DFT results

We ran PBEsol on Nb5CN4 (space group #166) (at 6 GPa) and found that its volume is 10.4 Å³ per atom.

When Ti5V3Si8 (space group #65) (uniaxially strained by +3% along [001]) is calculated with LDA, the density of states within about 0.4 eV of the Fermi level is 0.764 states/eV per atom.

We ran HSE06 on RbLiSO (space group #156) (constrained to the KLiSO lattice) and found that its calculated smallest direct gap is 1.905 eV.

When CsCl-type LiAg (space group #221) is calculated with MACE-MPA-0 (machine-learned potential), the shear modulus (Hill average) is 15.35 GPa, the Young's modulus (Hill average) is 40.78 GPa, the elastic constant C11 is 45.86 GPa, the elastic constant C12 is 36.44 GPa, the elastic constant C44 is 31.95 GPa and the Poisson's ratio (Hill average) is 0.328.

When Ga4Br7 (space group #166) (biaxially strained by +1.5% in the (0001) plane) is calculated with r²SCAN, the strain normal to the (0001) plane is -0.345 %.

We ran GFN1-xTB (tight binding) on GeSnSi4N8 (space group P1) (-2.4% uniaxial strain along [100]) and found that its volume is 11.0 Å³ per atom.

We ran r²SCAN on BaSiCO (space group #156) and found that its density of states within about 0.2 eV of the Fermi level is 0.771 states/eV per atom and its mean Fermi velocity is 2.445 10⁵ m/s.

We ran LDA on BaMnAsCl (space group #8) (biaxially strained by +1.2% in the (001) plane) and found that its magnetic moment is 0.00 μB per atom.

When GeSi3O8 (space group #65) (biaxially strained by +0.8% in the (001) plane) is calculated with HSE06@PBE, the calculated smallest direct gap is 5.822 eV.

When SnPtSSe3 (space group Pm) is calculated with PBE+D3(BJ), the volume is 21.8 Å³ per atom.

We ran PET-OMAD-S (machine-learned potential) on BiSbO4 (bismuth antimonate) (space group #115) and found that its volume is 12.7 Å³ per atom. In the lab, BiSbO4 (C2/c) shows a volume of 12.86 Å³/atom (293 K, diffraction).

When LaAlO3 (lanthanum aluminate) (space group #156) is calculated with SevenNet-0+D3(BJ) (machine-learned potential), the volume is 12.9 Å³ per atom. As measured, LaAlO3 (Pm-3m) has a volume of 11.08 Å³/atom (diffraction).